Computed values

DFT (PBE) run on NbWSi₄ (No. 12), +2.25% biaxial strain in (100), no Poisson relaxation finished: average nearest-neighbor distance ⟨d_NN⟩ = 2.666 Å, minimum first-shell distance around Si = 2.654 Å, distance from silicon to the furthest atom in its first coordination sphere = 2.768 Å
PET-OMat-S (machine-learned potential) run on B2 NiAl (No. 221), (111) plane strained biaxially by +0.8% (remark: without LO-TO splitting) finished: highest optical phonon frequency at Γ = 297 1/cm
DFT (PBE) run on CaCu5-type LaCo5 (P6/mmm), -0.75% biaxial strain in the (0001) plane finished: ε_⊥ (normal to the (0001) plane) = 0.744 %
DFT (PBEsol) run on PbCd₂SeTe₂ (No. 8) finished: V/N = 34.2 Å3/atom
HSE06@PBE run on W₃MoS₈, two-dimensional crystal, uniaxially strained in-plane by -1%, normal to a shortest lattice vector finished: electron affinity (EA) = 3.49 eV
rigid-ion Morse (force field) run on Sr₂ZrSnO₆ (No. 38) (remark: without LO-TO splitting) finished: highest optical phonon frequency at Γ = 918 1/cm
DFT (PBE) run on AuCu3-type YIn3 (Pm-3m) finished: DOS within ~0.2 eV of E_F = 0.463 states/eV per atom, Voigt–Reuss–Hill shear modulus = 25.36 GPa, Young's modulus (Voigt–Reuss–Hill average) = 66.02 GPa, elastic stiffness constant C11 = 86.91 GPa, elastic stiffness constant C12 = 39.83 GPa, elastic stiffness constant C44 = 26.64 GPa
r2SCAN meta-GGA run on Ni6MoSi6 (P6/mmm), +2.4% biaxial strain in the (0001) plane (remark: doubtful) finished: DOS within ~0.4 eV of E_F = 0.395 states/eV per atom
DFT (PBEsol) run on CaZnO₂ (No. 115), (001) plane strained biaxially by +0.75% finished: ΔE vs. the undeformed cell = 0.710 meV/atom, avg. in-plane stress (+ = tension) = 1.258 GPa
DFT (PBEsol) run on W2MoO9 (Cmmm), +1.5% biaxial strain in the (100) plane finished: length of lattice vector a = 7.349 Å, b = 12.96 Å, c = 3.849 Å, density = 5.506 g/cm3, average nearest-neighbor distance ⟨d_NN⟩ = 1.908 Å, minimum first-shell distance around O = 1.894 Å
PBE+D3(BJ) run on Mg₂SbBr (No. 160) finished: lowest q = 0 optical phonon frequency ν_opt (minus sign if imaginary) = 38.43 1/cm
DFT (PBEsol) run on Dy₂Hf₂O₇ pyrochlore, [110] axis strained by +1.5%, remaining dimensions unchanged (remark: doubtful) finished: ΔE vs. the undeformed cell = -10.19 meV/atom
r2SCAN meta-GGA run on InB₄Sb₅ (No. 160) finished: heat of formation = 0.36 eV per atom
DFT (PBEsol) run on PtPd₂NiSi₄ (No. 6) finished: DOS within ~0.2 eV of E_F = 0.295 states/eV per atom
r2SCAN meta-GGA run on SnGe₂N₄ (No. 11), (100) plane strained biaxially by -0.5% finished: ΔE vs. the undeformed cell = 0.686 meV/atom, avg. in-plane stress (+ = tension) = -1.409 GPa
DFT (PBE) run on YTaB₄ (No. 47) finished: DOS within ~0.2 eV of E_F = 0.118 states/eV per atom
SevenNet-l3i5 (machine-learned potential) run on HfSiO4 (Cmmm) finished: Voigt–Reuss–Hill shear modulus = 127.9 GPa, Young's modulus (Voigt–Reuss–Hill average) = 326.3 GPa [experiment: HfSiO4 (I41/amd): Young's modulus = 297 GPa (powder, nanoindentation)]
r2SCAN meta-GGA run on Fe₅Pd₂PtNi₂ (No. 99) finished: density = 10.44 g/cm3, average nearest-neighbor distance ⟨d_NN⟩ = 2.584 Å, length of lattice vector a = 2.658 Å, c = 18.11 Å, mean distance d_avg of the 12 nearest atoms from the Pd site = 2.671 Å
SCAN run on Nb₂CSb (No. 194), using the Nb₂CAs cell parameters finished: DOS within ~0.2 eV of E_F = 0.345 states/eV per atom
DFT (PBEsol) run on ZrTi₅N₆ (No. 12), [010] axis strained uniaxially by -1.2% finished: V/N = 9.7 Å3/atom
PBE0@PBE run on CsKCl₂ (No. 166), (0001) plane strained biaxially by +0.5% finished: calculated direct band gap = 7.093 eV
GFN1-xTB (tight binding) run on Al₂PAs (No. 160), (0001) plane strained biaxially by +2.4% finished: ΔE vs. the undeformed cell = 10.53 meV/atom, avg. in-plane stress (+ = tension) = 3.140 GPa
GFN1-xTB (tight binding) run on GaP finished: V/N = 22.5 Å3/atom [experiment: volume = 20.24 Å³/atom (diffraction)]
DFT (PBEsol) run on Na₂MgPb (No. 194) finished: heat of formation = -0.16 eV per atom